Computed values

compound  symmetry  system  method  remark  magnetic moment per atom [μB/atom]  experiment
BaCo2P2  I4/mmm, tetragonal  -  PBEsol  -  0.13  -
SrCdCr4O8  Immm, orthorhombic  -  r²SCAN  -  0.86  -
TiV3O8  Immm  -  r²SCAN  -  0.25  -
CoFe  Amm2, orthorhombic  under uniaxial strain of -1.5% in the [001] direction  PBE  -  2.18  unstrained CoFe (Pm-3m): saturation moment per atom = 2.5 μB (0 K)
SrCaCo2O5  Pmmm, orthorhombic  -0.8% equibiaxial strain in (001)  PBEsol  -  0.56  -
TiCo2Ni  R-3m, rhombohedral  -  PBE  -  0.44  -
cubic SrVO3  Pm-3m  -  LDA  doubtful  0.03  -
CaMn2SbBi  P3m1, trigonal  -  PBEsol  -  0.00  -
LiCrTe2  P-3m1, trigonal  -  rSCAN  -  0.75  -
CdCuV2O7  C2  -  PBEsol  doubtful: the run may have ended in a false, metastable or unconverged electronic or spin state  0.00  -
gadolinia  P6/mmm, hexagonal  -  LAK  -  2.80  -
Co2Ir  I4/mmm, tetragonal  pressure: 10 GPa  PBE  -  0.00  -
Eu4Au7Sn9  P-4m2, tetragonal  -  PBE+U  -  0.00  -
CaRuO3  I4/mcm  -  revTPSS  -  0.10  -
copper manganese tin sulfide  I-42m, tetragonal  lattice fixed to that of Cu2MnSnSe4  PBEsol  -  0.62  unstrained Cu2MnSnS4 (I-42m): saturation moment per atom = 0.5875 μB (in a saturating field, 1.4 K, vibrating-sample magnetometry)
VCrN2  Pmm2, orthorhombic  lattice fixed to that of NbCrN2  PBE  -  0.11  -